Computed values

PbSiAs2 (space group R3m)
functional: rev-vdW-DF2
remark: without LO-TO splitting
highest-frequency Γ mode without LO–TO splitting: 418 1/cm

potassium trifluorostannate(II) (KSnF3) (space group Pm-3m, No. 221)
functional: SevenNet-l3i5 (machine-learned potential)
remark: without LO-TO splitting
highest-frequency Γ mode without LO–TO splitting: 154 1/cm

SnSiO4 (space group P2, No. 3)
functional: MACE-MPA-0 (machine-learned potential)
remark: without LO-TO splitting
highest-frequency Γ mode without LO–TO splitting: 1113 1/cm

B2PN (space group P-4m2, No. 115), -1.6% biaxial strain in the (001) plane
functional: GFN1-xTB (tight binding)
remark: without LO-TO splitting
highest-frequency Γ mode without LO–TO splitting: 916 1/cm

D019 Ti3Ga (space group P63/mmc), +0.75% uniaxial strain along [11-20]
functional: GGA-PBEsol
remark: without LO-TO splitting
highest-frequency Γ mode without LO–TO splitting: 285 1/cm

Cs2AgCrCl6 (space group P-3m1, No. 164)
functional: PET-OMat-S (machine-learned potential)
remark: without LO-TO splitting
highest-frequency Γ mode without LO–TO splitting: 292 1/cm

HfMoSi2 (space group Pmm2, No. 25)
functional: SevenNet-l3i5 (machine-learned potential)
remark: doubtful: it relaxed to a cell whose proportions differ from the given one's by over 8%; without LO-TO splitting
highest-frequency Γ mode without LO–TO splitting: 368 1/cm

Sn2HfGeAs4 (space group Cm, No. 8)
functional: PET-OMAD-S (machine-learned potential)
remark: without LO-TO splitting
highest-frequency Γ mode without LO–TO splitting: 273 1/cm

Cd2AsCl (space group P3m1), at 1.5 GPa
functional: GGA-PBEsol
remark: without LO-TO splitting
highest-frequency Γ mode without LO–TO splitting: 217 1/cm

GeZrO3 (space group Amm2, No. 38), on the lattice of GeSnO3
functional: GGA-PBE
remark: without LO-TO splitting
highest-frequency Γ mode without LO–TO splitting: 631 1/cm

PZT 50/50 (Pb2ZrTiO6) (space group I4mm, No. 107)
functional: LDA
remark: without LO-TO splitting
highest-frequency Γ mode without LO–TO splitting: 822 1/cm

Sr2TlAsI2 (space group P-6m2, No. 187), +0.75% biaxial strain in the (0001) plane
functional: GGA-PBE
remark: without LO-TO splitting
highest-frequency Γ mode without LO–TO splitting: 161 1/cm

HfZrSSe3 (space group P3m1, No. 156)
functional: PET-OMAD-S+D3(BJ) (machine-learned potential)
remark: without LO-TO splitting
highest-frequency Γ mode without LO–TO splitting: 328 1/cm

WHfO4 (space group Pnc2)
functional: SevenNet-0 (machine-learned potential)
remark: without LO-TO splitting
highest-frequency Γ mode without LO–TO splitting: 586 1/cm

hexagonal close-packed thallium metal
functional: GGA-PBEsol
remark: doubtful: the k-mesh, or the interpolation on it, may be too coarse; without LO-TO splitting
highest-frequency Γ mode without LO–TO splitting: 88 1/cm

copper gallium oxide (CuGaO2) (space group R3m, No. 160)
functional: SevenNet-l3i5 (machine-learned potential)
remark: without LO-TO splitting
highest-frequency Γ mode without LO–TO splitting: 564 1/cm
measured: CuGaO2 (rhombohedral delafossite, R-3m): highest zone-centre phonon 729 cm⁻¹ (Raman spectroscopy)